Simulation summary

DFT-r2SCAN predicts that AgGaOS (P3m1) (under 7.5 GPa) has a density of states within about 0.2 eV of the Fermi level of 0.310 states/eV per atom.
DFT-PBE gives Pt2ZnCoO4 (P2/m) (-3% biaxial strain in the (100) plane) a density of states within about 0.2 eV of the Fermi level of 0.598 states/eV per atom, an energy relative to the unstrained cell of 24.97 meV/atom and a mean in-plane stress, positive in tension of -11.98 GPa.
MS2 predicts that epsilon-NbN (P63/mmc) (initial symmetry P63/mmc, configuration 1) has a density of states within about 0.2 eV of the Fermi level of 0.542 states/eV per atom.
r2SCAN+rVV10 predicts that FePdCo2 (I4/mmm) has a density of states within about 0.2 eV of the Fermi level of 0.727 states/eV per atom, a mean Fermi velocity of 3.959 10⁵ m/s, a spin polarisation near the Fermi level of -63.82 % and a largest spin moment on one atom of 3.041 μB.
DFT-PBE gives Hf2Ti3N5 (R-3m) a density of states within about 0.2 eV of the Fermi level of 0.396 states/eV per atom.
rev-vdW-DF2 gives GaTaSe4 (P2/m) (-1.5% uniaxial strain parallel to [001]) a density of states within about 0.2 eV of the Fermi level of 0.268 states/eV per atom, an energy relative to the unstrained cell of 1.190 meV/atom and a uniaxial stress, positive in tension of -1.141 GPa.
DFT-PBEsol gives Pt3NiAl4 (R3) a density of states within about 0.2 eV of the Fermi level of 0.190 states/eV per atom.
PBE+D3(BJ) gives TaMoS4 (P-6m2) ((0001)-plane biaxial strain: +1%) a density of states within about 0.2 eV of the Fermi level of 0.393 states/eV per atom, an energy relative to the unstrained cell of 2.704 meV/atom and a mean in-plane stress, positive in tension of 2.580 GPa.
DFT-PBE predicts that Bi2TiAlO6 (P4/mmm) has a density of states within about 0.2 eV of the Fermi level of 0.294 states/eV per atom.
DFT-r2SCAN gives ZrWMo (Imma) ((001)-plane biaxial strain: +1%) a density of states within about 0.2 eV of the Fermi level of 0.463 states/eV per atom.
DFT (LDA) predicts that Sn3Ge4Si3 (Cm) ((001)-plane biaxial strain: -2%) has a density of states within about 0.2 eV of the Fermi level of 0.083 states/eV per atom, an energy relative to the unstrained cell of 8.542 meV/atom and a mean in-plane stress, positive in tension of -2.737 GPa.
TPSS gives Ru2B3 (P63/mmc) ((10-10)-plane biaxial strain: +2%) a density of states within about 0.2 eV of the Fermi level of 0.226 states/eV per atom.
DFT (LDA) predicts that InSbSeTe2 (C2/m) (keeping the BiSbSeTe2 lattice) has a density of states within about 0.2 eV of the Fermi level of 0.271 states/eV per atom.
revPBE predicts that a nanosheet of FeCl2 has a density of states within about 0.2 eV of the Fermi level of 0.954 states/eV per atom, a spin polarisation near the Fermi level of -100 % and a largest spin moment on one atom of 3.575 μB.
DFT (LDA) gives TaTiRu2 (P4/mmm) ((100)-plane biaxial strain: -3%) a density of states within about 0.2 eV of the Fermi level of 0.762 states/eV per atom, an energy relative to the unstrained cell of 25.25 meV/atom and a mean in-plane stress, positive in tension of -8.517 GPa.
vdW-DF-C09 predicts that IrO2 (P42/mnm) (+1.5% biaxial strain in the (001) plane) has a density of states within about 0.2 eV of the Fermi level of 0.494 states/eV per atom, an energy relative to the unstrained cell of 7.106 meV/atom and a mean in-plane stress, positive in tension of 6.699 GPa.
LAK predicts that TiWCr2C2 (P4mm) (-1.5% uniaxial strain parallel to [110]) has a density of states within about 0.2 eV of the Fermi level of 0.561 states/eV per atom.
r2SCAN+D3(BJ) predicts that CdI2-type TiTe2 ((0001)-plane biaxial strain: -1.6%) has a density of states within about 0.2 eV of the Fermi level of 0.424 states/eV per atom, a mean Fermi velocity of 4.286 10⁵ m/s, an energy relative to the unstrained cell of 4.139 meV/atom and a mean in-plane stress, positive in tension of -1.506 GPa.
DFT-r2SCAN predicts that Ti2HfMoC4 (C2/m) (+2.4% uniaxial strain parallel to [010]) has a density of states within about 0.2 eV of the Fermi level of 0.312 states/eV per atom, an energy relative to the unstrained cell of 8.744 meV/atom and a uniaxial stress, positive in tension of 10.97 GPa.
SCAN predicts that Ta2CN (P4/nmm) (+3% biaxial strain in the (100) plane) has a density of states within about 0.2 eV of the Fermi level of 0.390 states/eV per atom.
AM05 predicts that LiPbTiH6 (F-43m) ((001)-plane biaxial strain: +2%) has a density of states within about 0.2 eV of the Fermi level of 0.431 states/eV per atom, a spin polarisation near the Fermi level of 46.93 % and a largest spin moment on one atom of 0.283 μB.
DFT (LDA) gives TiTa4VC4 (C2/m) a density of states within about 0.2 eV of the Fermi level of 0.256 states/eV per atom.
DFT-PBE predicts that a nanosheet of TaMoSe4 (+1.2% in-plane biaxial strain) has a density of states within about 0.2 eV of the Fermi level of 0.544 states/eV per atom.
DFT-PBE gives PbGe (I-4m2) (keeping the PbSi lattice) (remark: doubtful) a density of states within about 0.2 eV of the Fermi level of 0.493 states/eV per atom.
DFT-PBEsol predicts that Fe3CoPdNi (Amm2) has a density of states within about 0.2 eV of the Fermi level of 0.858 states/eV per atom, a spin polarisation near the Fermi level of -53.03 % and a largest spin moment on one atom of 2.772 μB.
r2SCAN+SOC gives ThSi (P63/mmc) (initially wurtzite) a density of states within about 0.2 eV of the Fermi level of 0.267 states/eV per atom, a mean Fermi velocity of 2.776 10⁵ m/s and an energy relative to the Pnma structure of 437.7 meV/atom.
DFT-PBEsol gives a nanosheet of TaWTe4 (-1% in-plane biaxial strain) a density of states within about 0.2 eV of the Fermi level of 0.665 states/eV per atom, an energy relative to the unstrained cell of 2.321 meV/atom and a mean in-plane stress, positive in tension of -1.025 N/m.
WC predicts that Au3La (Fm-3m) (keeping the Mg3La lattice) (remark: doubtful) has a density of states within about 0.2 eV of the Fermi level of 0.333 states/eV per atom.
AM05 gives Mg2HgZnO4 (P4mm) (remark: doubtful) a density of states within about 0.2 eV of the Fermi level of 0.047 states/eV per atom.
AM05 predicts that simple cubic Bi has a density of states within about 0.2 eV of the Fermi level of 0.551 states/eV per atom and a mean Fermi velocity of 16.95 10⁵ m/s.
DFT (LDA) gives NaYBi6 (P4/mmm) (at 3 GPa) a density of states within about 0.2 eV of the Fermi level of 0.462 states/eV per atom.
DFT (LDA) gives MnCo3 (Pmmm) (remark: doubtful) a density of states within about 0.2 eV of the Fermi level of 1.449 states/eV per atom, a mean Fermi velocity of 2.782 10⁵ m/s, a spin polarisation near the Fermi level of -17.50 % and a largest spin moment on one atom of 1.059 μB. In experiments on Co0.75Mn0.25 (alloy, Fm-3m), the ordered moment is 0.6 μB (for Co, average moment).